Simulation summary

## TlAgSe (space group P4/nmm)
rev-vdW-DF2 results
stiffness matrix element C11: 49.42 GPa
stiffness matrix element C12: 22.02 GPa
stiffness matrix element C13: 31.14 GPa
stiffness matrix element C33: 39.68 GPa
stiffness matrix element C44: -0.90 GPa

## In1 Lu1 S3 (space group Cmc21, No. 36)
r2SCAN+D3(BJ) results
ΔE_f: -1.6 eV per atom

## F1 H11 Y4 (space group Cm, No. 8)
r2SCAN+D3(BJ) results
ΔE_f: -1.0 eV per atom

## Ca2 Mn1 O3 (space group Immm, No. 71), +3.6% strain along [010], no Poisson relaxation
GGA-PBEsol results
largest atomic spin magnetic moment: 4.105 Bohr magnetons
strain energy: 9.591 meV per atom
uniaxial tensile stress (negative in compression): 6.418 GPa

## Al1 Nb1 W2 (space group P4/mmm, No. 123), P4/mmm ordered phase, 67% dissimilar pairs
GGA-PBEsol results
volume: 16 Å^3/atom

## YCo3 (space group R-3m)
vdW-DF-cx results
magnetic moment per atom: 0.8 Bohr magnetons per atom
expt.: net moment 0.45 μB/atom (by vibrating-sample magnetometry, on a powder)

## ZrSn2S4Se2 (space group Cm), +2.4% uniaxial strain along [010]
PET-OMat-S+D3(BJ) (machine-learned potential) results
strain energy: 3.961 meV per atom
uniaxial tensile stress (negative in compression): 2.259 GPa

## Sn2Ge3Se2Te3 (space group Imm2)
PET-OMat-S (machine-learned potential) results
ΔE_f: -0.2 eV per atom

## Al2 As2 In3 Sb3 (space group Cm, No. 8), ε_biax = -2% in the (001) plane
r²SCAN results
volume: 29 Å^3/atom

## Ni1 S1 Si1 (space group Pca21, No. 29)
r²SCAN results
calculated energy gap: 0.5 eV

## Co3 Nb1 Ni2 (space group P4/mmm, No. 123)
GGA-PBEsol results
min. optical phonon freq. at Γ (imag. as negative): 103.8 cm^-1

## Nb2Ga3 (space group Cmcm)
optPBE-vdW results
density of electronic states g(E) within roughly 0.2 eV on either side of the Fermi level: 0.465 states/eV per atom

## Hg4 Pb1 Se2 Te3 (space group R3m, No. 160)
GGA-PBEsol results
volume: 34 Å^3/atom

## Al1 F6 Ni1 Tl1 (space group P312, No. 149), ε_biax = +3.6% in the (0001) plane
mTASK results
magnetic moment per atom: 0.2 Bohr magnetons per atom

## Mn2CoPt2Ni (space group P4mm)
HSE results
remark: not the ground state; doubtful: the cell isn't fully relaxed
density of electronic states g(E) within roughly 0.2 eV on either side of the Fermi level: 0.198 states/eV per atom
spin polarization P close to the Fermi level: 29.26 %
largest atomic spin magnetic moment: 4.358 Bohr magnetons

## cristobalite-type germanium(IV) oxide (space group P41212, No. 92)
DD-r2SCANH results
calculated minimum vertical band gap: 7.884 eV
expt.: GeO2 (rutile, P42/mnm): band gap 4.68 eV

## MnSn2 (space group I4/mcm), +2.4% uniaxial strain along [001]
GGA-PBEsol results
magnetic moment per atom: 0.7 Bohr magnetons per atom

## Mg1 Pd1 Ti8 Zn2 (space group I4/mmm, No. 139)
GGA-PBEsol results
ΔE_f: -0.2 eV per atom

## Cu1 Ta1 W6 (space group P4/mmm, No. 123)
r²SCAN results
volume: 16 Å^3/atom

## C1 Mn2 Ni1 Zn1 (space group P4/mmm, No. 123)
GGA-PBEsol results
magnetic moment per atom: 0.8 Bohr magnetons per atom

## α-krypton(II) fluoride, pressurized to 1.5 GPa
rev-vdW-DF2 results
volume: 17 Å^3/atom

## Co2 Mn1 Pt3 (space group Pmm2, No. 25)
GGA-PBEsol results
volume: 13 Å^3/atom

## As1 La1 Pt5 (space group P4/mmm, No. 123)
PET-OMat-S (machine-learned potential) results
min. optical phonon freq. at Γ (imag. as negative): 65.56 cm^-1

## NbRuIrCu (space group Pmmm), +1.2% biaxial strain in the (001) plane
vdW-DF results
density of electronic states g(E) within roughly 0.2 eV on either side of the Fermi level: 0.989 states/eV per atom
Fermi velocity averaged over the Fermi surface: 2.773 10⁵ m/s
strain energy: 3.847 meV per atom
half-trace of the in-plane stress tensor (compression negative): 3.501 GPa

## Co1 Pd7 (space group I4/mmm, No. 139)
HSE results
remark: not the ground state
calculated energy gap: 0.0 eV

## ordered Si0.5Ge0.5 (space group P-6m2, No. 187), ε_biax = -1.5% in the (10-10) plane
r²SCAN results
remark: without LO-TO splitting
highest Γ-point phonon frequency: 485 cm^-1
expt.: Si0.5Ge0.5 (diamond-type random alloy, Fd-3m): highest zone-centre phonon 490 cm⁻¹ (film, 300 K, Raman scattering)

## C6H8O4 (space group P1), +3.6% biaxial strain in the (010) plane
rVV10 results
strain energy: 1.916 meV per atom
half-trace of the in-plane stress tensor (compression negative): 1.001 GPa

## LaPt2Ge2 (space group P4/nmm)
LDA+SOC results
density of electronic states g(E) within roughly 0.2 eV on either side of the Fermi level: 0.557 states/eV per atom

## AgCu2Sn4 (space group R-3m)
rev-vdW-DF2 results
calculated energy gap: 0.0 eV

## Ta2AlC MAX phase (space group P63/mmc, No. 194)
optB88-vdW results
calculated energy gap: 0.0 eV
expt.: band gap 0 eV (211 MAX phase, a metal, no gap)

## Ag1 Hf1 Pd1 (space group I4mm, No. 107), +0.5% uniaxial deformation along [110]
r²SCAN results
cell parameter a: 3.473 angstrom
cell length c: 8.723 angstrom
mass density: 12.40 g/cm³
average nearest-neighbor distance: 2.803 angstrom
minimum distance from Pd to its nearest neighbors: 2.787 angstrom
maximum distance from Pd to its first-shell neighbors: 3.031 angstrom

## Ba1 Bi1 Hg1 K1 (space group F-43m, No. 216)
WC results
hole effective mass (harmonic mean over directions): 0.386 m0